Computed values

rVV10 run on TiMoTe₄ in P-6m2, under biaxial strain of -1.2% in the (0001) plane finished: calculated band gap = 0.00 eV
r2SCAN meta-GGA run on HfSn₂ in P6₂22, +2.4% biaxial strain in (0001), no Poisson relaxation finished: calculated band gap = 0.00 eV
DFT-LDA run on dyscrasite (Ag₃Sb) in Pmm2 finished: calculated band gap = 0.00 eV [experimental value: Ag3Sb (phase not stated): band gap = 0 eV (metallic, no gap)]
HSE06 hybrid DFT run on Sn₂SbTaO₆ in Pmm2 finished: calculated band gap = 0.00 eV
DFT (PBE) run on zinc-blende ZnS in F-43m finished: calculated band gap = 2.01 eV [experimental value: band gap = 3.7 eV (295 K, optical transmission)]
DFT (PBE) run on Si3C2 in Imm2, at 10 GPa finished: calculated band gap = 0.00 eV
DFT (PBEsol) run on CdCoO2 in P-4m2, +1% uniaxial strain along [110], other dimensions held finished: calculated band gap = 0.00 eV
r2SCAN+rVV10 run on TiWNi₃Al₃ in R3m finished: calculated band gap = 0.00 eV
GW (G0W0@PBE) run on GeSnO₄ in Cmmm finished: calculated band gap = 2.66 eV
r2SCAN+rVV10 run on NbMoSe2Te2 in P-6m2 finished: calculated band gap = 0.00 eV
HSE06@PBE run on TlSe-type thallium indium disulfide in I4/mcm, +1.5% [001]/[100] shear strain finished: calculated band gap = 1.42 eV [experimental value: unstrained TlInS2 (C2/c): band gap = 2.2 eV (indirect)]
HSE03 run on Ga2PSb in P3m1, on the lattice of In2PSb finished: calculated band gap = 0.00 eV
r2SCAN meta-GGA run on NbVN2 in Imm2 finished: calculated band gap = 0.00 eV
PW91 run on CoAu₃Cu₂Sn₆ in P-3m1 finished: calculated band gap = 0.00 eV
DFT (PBE) run on WTeO, 2D sheet finished: calculated band gap = 0.59 eV
HSE06 hybrid DFT run on GeSiS₄ in I-4 finished: calculated band gap = 3.35 eV